DFT (PBEsol) gives rhombohedral Nb-Ni-Co compound Nb2Ni3Co [R-3m, no. 166] (at 10 GPa) a N(E) within ~0.2 eV of E_F of 1.494 states/eV per atom.

In the lab, unstrained MgSe (zinc blende, F-43m) shows a band gap of 4.05 eV (300 K). DFT (PBEsol) predicts that NiAs-type MgSe (+1.5% biaxial strain parallel to (0001)) has a theoretical direct band gap of 2.177 eV.

optB88-vdW predicts that rhombohedral Ba-Pd-Zn compound BaPdZn2 [R-3m, no. 166] (+3.6% biaxial strain parallel to (0001)) has a N(E) within ~0.2 eV of E_F of 0.535 states/eV per atom, an average electron speed at the Fermi level of 5.464 10⁵ m/s, an energy difference ΔE with respect to the unstrained lattice of 23.59 meV/atom and an average of the two in-plane principal stresses (tension taken as positive) of 4.263 GPa.

r2SCAN+D4 predicts that tetragonal CdBiO2I [I4mm, no. 107] has a ΔE_f of -1.2 eV per atom.

r2SCAN+rVV10 gives orthorhombic Zn2OS [Pmmn, no. 59] a ΔE_f of -1.1 eV per atom.

DFT (PBEsol) predicts that cubic La-Pt-Pd compound LaPt4Pd [F-43m, no. 216] has a N(E) within ~0.2 eV of E_F of 0.563 states/eV per atom, a Hill shear modulus of 75.54 GPa, a VRH Young's modulus of 200.1 GPa, a C11 of 273.3 GPa, a C12 of 148.5 GPa and a C44 of 85.80 GPa.

PBEsol+SOC predicts that orthorhombic ZrSi2C3 [Imm2, no. 44] (-1.2% biaxial strain parallel to (100)) has a theoretical direct band gap of 0.240 eV.

HSE06 hybrid DFT gives rhombohedral Hg7S2Se3Te2 [R3m, no. 160] a V/N of 30 Å3/atom.

r2SCAN meta-GGA gives cubic barium bismuth oxide Ba3BiO [Pm-3m, no. 221] a K_0 of 41 GPa.

As measured, N2 (Pa-3) has an optical gap of 8.5 eV (film, 6 K, VUV absorption). DSH predicts that triclinic N [P-1, no. 2] has a theoretical direct band gap of 14.97 eV.

r2SCAN meta-GGA predicts that rhombohedral nickel boride NiB4 [R-3m, no. 166] (-1% biaxial strain parallel to (0001)) (remark: without LO-TO splitting) has a top zone-centre optical mode of 972 cm^-1.

optB88-vdW gives tetragonal gold mercury tin telluride Au2HgSnTe4 [I-42m, no. 121] a V/N of 34 Å3/atom.

DFT (PBEsol) gives Pd5AuIn2 [I4/mmm] an electron-phonon resistivity at 300 K of 10 μΩ-cm.

DFT (PBEsol) predicts that cubic yttrium scandium sulfide Y3ScS4 [Pm-3m, no. 221] has a K_0 of 105 GPa.

r2SCAN meta-GGA predicts that CaIrSn [P4/nmm] (at 6 GPa) has a N(E) within ~0.2 eV of E_F of 0.434 states/eV per atom.

DFT (PBEsol) predicts that Ti2NbCuAl4 [Pmmm] has a N(E) within ~0.2 eV of E_F of 0.498 states/eV per atom, a Hill shear modulus of 79.84 GPa, a VRH Young's modulus of 198.7 GPa, a ν (Hill average) of 0.244, a longitudinal sound velocity v_l (polycrystalline) of 6.925 km s⁻¹ and a polycrystalline shear wave velocity of 4.029 km s⁻¹.